With SG4, we obtain for Nb₂Ba₃O₈ in R3̄m (on the lattice of Sr3Nb2O8) a calculated band gap of 4.7 eV. Calculations on ordered Mg₀.₂₅Zn₀.₅Hg₀.₂₅Se in I4̄ with HSE12s yield a calculated smallest direct gap of 2.002 eV. Calculations on C8H20Cl4Se2Sn in P21/c (at 0.5 GPa) with DD-RSH-CAM yield a calculated smallest direct gap of 5.409 eV. Calculations on SnCo₂Fe in P4/mmm (-0.8% biaxial strain in the (001) plane) with PBEsol yield a net moment of 1.3 μB per atom. Measurements on SnCo2Fe (Fm-3m) find a saturation moment per atom of 1.295 μB (film, 5 K, magnetometry). With r²SCAN, we obtain for TiNi2Al5 in I4/mmm an energy of formation of -0.6 eV per atom. With r²SCAN+rVV10, we obtain for MnTiTe₄ in P3̄m1 (-1.5% biaxial strain in the (0001) plane) (remark: doubtful) an energy relative to the unstrained cell of 2.989 meV/atom and a mean in-plane stress, positive in tension of -1.018 GPa. With r²SCAN+D3(BJ), we obtain for VNbI₆ in P3̄1m (+1.5% uniaxial strain along [11-20], other dimensions held) a net moment of 0.2 μB per atom. With SevenNet-0+D3(BJ) (machine-learned potential), we obtain for GaZn₂AgS₂Se₂ in Cm a volume of 22 Å³ per atom. Calculations on Co2Ni3Pt5Cu6 in P1 (P1 order with 62% unlike pairs) with r²SCAN yield a density of states within about 0.4 eV of the Fermi level of 0.710 states/eV per atom, a spin polarisation near the Fermi level of -46.23 %, a largest spin moment on one atom of 2.102 μB and an energy relative to the P1 order with 59% unlike pairs of 4.092 meV/atom. With N12, we obtain for PdPtMn₂ in Pmmm (remark: not the ground state) a density of states within about 0.2 eV of the Fermi level of 0.606 states/eV per atom, a mean Fermi velocity of 4.287 10⁵ m/s, a spin polarisation near the Fermi level of -46.04 % and a largest spin moment on one atom of 3.699 μB. In experiments on PdPtMn2 (alloy, P4/mmm), the ordered moment is 4.09 μB (for Mn, 296 K, neutron powder diffraction). Calculations on In₄LaCa in F4̄3m with PBEsol+D3(BJ) (remark: doubtful: it includes the strain energy of another functional's geometry) yield an energy of formation of -0.5 eV per atom. With MACE-MPA-0 (machine-learned potential), we obtain for Ru₅Ag₄ in I4/mmm an elastic constant C44 of 59.15 GPa, a Poisson's ratio (Hill average) of 0.290, a longitudinal speed of sound in a polycrystal of 4.776 km/s, a transverse speed of sound in a polycrystal of 2.597 km/s and an elastic Debye temperature of 344.6 K. With GFN1-xTB (tight binding), we obtain for Mo₂NbS₃Se₃ in P3m1 (remark: doubtful: it relaxed to a cell whose proportions differ from the given one's by over 8%) a density of states within about 0.2 eV of the Fermi level of 0.511 states/eV per atom. Calculations on Bi₄Cd₅Sr in P3̄m1 (+0.5% uniaxial strain along [11-20]) with HSE06 yield a calculated band gap of 0.0 eV. Calculations on Ni₂PtFeMn₂ in P4mm with optB88-vdW yield a calculated band gap of 0.0 eV. With r²SCAN+D3(BJ), we obtain for CH₃SiNO in Pnma (on the lattice of CH3GeNO) a mean distance to the nearest neighbour of 1.349 Å and a mean distance from the Si site to its 3 nearest neighbours of 1.475 Å. With WC, we obtain for Ni₃PtCo₂ in P3m1 (-2.4% biaxial strain in the (0001) plane) a density of states within about 0.2 eV of the Fermi level of 1.166 states/eV per atom, a spin polarisation near the Fermi level of -70.34 %, a largest spin moment on one atom of 1.762 μB, an energy relative to the unstrained cell of 22.77 meV/atom and a mean in-plane stress, positive in tension of -13.62 GPa. With PBEsol0, we obtain for PbTe in P6₃/mmc (-2% uniaxial strain along [0001]) (remark: doubtful) a calculated smallest direct gap of 0.885 eV and a median energy of the optical transitions of 3.264 eV. When unstrained PbTe (rocksalt, Fm-3m) is measured, the smallest direct gap is 0.32 eV (300 K). With HSE06+D3(BJ), we obtain for C₈H₆N₂O₂S₄ in P1̄ a volume of 12 Å³ per atom. As measured, it has a volume of 12.81 Å³/atom (298 K, diffraction). Calculations on Ga₂Ba₃O₆ in R3̄c with SevenNet-0+D3(BJ) (machine-learned potential) yield a bulk modulus of 54 GPa. With HSE06, we obtain for BaCaCuZn4Ge3 in P-4m2 (+1.5% biaxial strain in the (001) plane) a density of states within about 0.4 eV of the Fermi level of 0.280 states/eV per atom, an energy relative to the unstrained cell of 2.400 meV/atom and a mean in-plane stress, positive in tension of 1.055 GPa. With HSEsol, we obtain for RuCu2Al4 in Cmmm a lowest optical phonon at the zone centre (negative if imaginary) of 113.5 cm⁻¹. With HISS, we obtain for C4H12Br4FeP in F-43m (at 1.5 GPa) (remark: doubtful) a mean electron mass of 1.81 electron masses. Calculations on NiAu2 in Cmmm (Cmmm order) with SCAN yield an energy of formation of 0.1 eV per atom.